Task: estimate the r²SCAN+U result for monoclinic CuFeInO4 in No. 10.
Answer: average volume per atom 11.7 Å^3/atom

Q: What does r²SCAN give for monoclinic BaAl2ZrO6 in No. 15?
A: The average volume per atom is 14.1 Å^3/atom.

Q: What does r²SCAN+U give for Y3NiO6 in P21/c?
A: The average volume per atom is 13.6 Å^3/atom.

Q: What does r²SCAN+rVV10 give for orthorhombic Pb3ZrO5 in No. 29?
A: The average volume per atom is 17.6 Å^3/atom.

Q: What does r²SCAN give for monoclinic Na3AuHf2O6 in No. 8 (ISPIN = 1)?
A: The average volume per atom is 13.4 Å^3/atom.

Q: What does r²SCAN give for triclinic CuMgOF2 in No. 1?
A: The average volume per atom is 10.6 Å^3/atom.

Q: What does r²SCAN+rVV10 give for grumiplucite (Bi2HgS4) in C2/m?
A: The average volume per atom is 25.4 Å^3/atom.
Measurements on Bi2HgS4 (C2/m) find a volume of 25.32 Å³/atom (diffraction).

Q: What does r²SCAN give for orthorhombic ZnGa2SiO6 in No. 39?
A: The average volume per atom is 10.0 Å^3/atom.

Q: What does r²SCAN+rVV10 give for BiCu(CO3)2 in Pna21?
A: The average volume per atom is 12.4 Å^3/atom.

Task: estimate the r²SCAN result for SrCaNi2O4 in I4/mmm.
Answer: average volume per atom 12.2 Å^3/atom

Q: What does r²SCAN give for FeGaGe2 in P-3m1?
A: The average volume per atom is 18.6 Å^3/atom.

Task: estimate the GGA-PBEsol result for cubic V3Mn3C in No. 227.
Answer: average volume per atom 10.9 Å^3/atom

Q: What does r²SCAN give for orthorhombic TbHfTaN4 in No. 62?
A: The average volume per atom is 13.0 Å^3/atom.

Q: What does r²SCAN give for trigonal Mn2Pd2GaGe in No. 164?
A: The average volume per atom is 15.1 Å^3/atom.

Q: What does r²SCAN give for La4Zn5P in P-3m1?
A: The average volume per atom is 23.6 Å^3/atom.

Q: What does r²SCAN give for cubic FePd6Pt in No. 225?
A: The average volume per atom is 14.7 Å^3/atom.